Computed values

## Pt2Ni2GeSi in P4mm
DFT-LDA results
remark: doubtful: it includes the strain energy of another functional's geometry
formation energy: -0.56 eV/atom

## ScSrF5 in Immm
PET-MAD-S 1.6 (machine-learned potential) results
formation energy: -4.24 eV/atom

## CuCoLu2O6 in R-3
DFT (PBEsol) results
formation energy: -2.18 eV/atom

## Rb4CdAs2 in R-3m
PET-OMAD-S+D3(BJ) (machine-learned potential) results
formation energy: -0.36 eV/atom

## NiTi2HfSi4 in Pm
WC results
remark: doubtful: it includes the strain energy of another functional's geometry
formation energy: -0.60 eV/atom

## PdFeSc4 in P4/mmm
r2SCAN meta-GGA results
remark: doubtful: it includes the strain energy of another functional's geometry
formation energy: -0.25 eV/atom

## CdPb4S3Se2 in I4/mmm
r2SCAN meta-GGA results
formation energy: -0.65 eV/atom

## GaLaTeSe in Pm
HSE06 hybrid DFT results
formation energy: -1.41 eV/atom

## AlB2-type ScB2 in P6/mmm
r2SCAN meta-GGA results
formation energy: -0.90 eV/atom
experimental value: formation enthalpy -307 kJ/mol (298 K, solute-solvent drop calorimetry)

## NiMnFe2 in Fm-3m
revTPSS results
remark: doubtful: it includes the strain energy of another functional's geometry
formation energy: 0.18 eV/atom

## InAu6Ge in I4/mmm
vdW-DF-cx results
remark: doubtful: it includes the strain energy of another functional's geometry
formation energy: -0.03 eV/atom

## Rh6Hf7 in R-3m
r2SCAN meta-GGA results
formation energy: -0.75 eV/atom

## HfCdCu2Se4 in Ama2
r2SCAN meta-GGA results
formation energy: -0.66 eV/atom

## Re5Ag3 in Cmm2
r2SCAN+SOC results
remark: doubtful: it includes the strain energy of another functional's geometry
formation energy: 0.47 eV/atom

## PdZrSi3 in P2/m
r2SCAN meta-GGA results
formation energy: -0.53 eV/atom

## CaFeAuSi2 in I-4m2
OFR2 results
remark: not the ground state; doubtful: it includes the strain energy of another functional's geometry
formation energy: -0.41 eV/atom

## PdLi2Sr in Cmcm
DFT (PBEsol) results
formation energy: -0.29 eV/atom

## Ba2SnAsBi in Cmc21
r2SCAN meta-GGA results
formation energy: -0.94 eV/atom

## HgZnSeTe in P3m1
HSE06 hybrid DFT results
remark: doubtful: it includes the strain energy of another functional's geometry
formation energy: -0.48 eV/atom

## rubidium hexafluororuthenate(V) in R-3m
MS-B86bl results
formation energy: -2.03 eV/atom

## InPtTi6 in Pm-3
SCAN+rVV10 results
formation energy: -0.54 eV/atom

## CuNiCo2 in P4mm
WC results
remark: doubtful: it includes the strain energy of another functional's geometry
formation energy: 0.06 eV/atom

## RhSrO6Br in P312
r2SCAN meta-GGA results
remark: doubtful: two programs disagree under PBEsol
formation energy: -0.96 eV/atom

## SnAg4 in R-3m
PET-OMat-S (machine-learned potential) results
formation energy: 0.05 eV/atom

## AsSF in P2_1
DFT-LDA results
formation energy: -1.04 eV/atom

## CuKRb2Cs2P2 in R-3m
DFT-LDA results
remark: doubtful: it includes the strain energy of another functional's geometry
formation energy: -0.32 eV/atom

## AuInTe2 in I-42d
PET-OMAD-S+D3(BJ) (machine-learned potential) results
formation energy: -0.04 eV/atom

## MnMg3O4 in Cmmm
r2SCAN meta-GGA results
remark: not the ground state
formation energy: -2.68 eV/atom

## In4GeO3 in I4/mmm
MS-PBEl results
remark: doubtful: it includes the strain energy of another functional's geometry
formation energy: -0.51 eV/atom

## Zr4HfN5 in I4/mmm
PET-MAD-S 1.6 (machine-learned potential) results
formation energy: -1.97 eV/atom

## Ni2CoTa3Si3 in P3m1
TPSS results
remark: doubtful: it includes the strain energy of another functional's geometry
formation energy: -0.07 eV/atom

## ZnIn2GeO6 in P-3m1
rev-vdW-DF2 results
formation energy: -1.37 eV/atom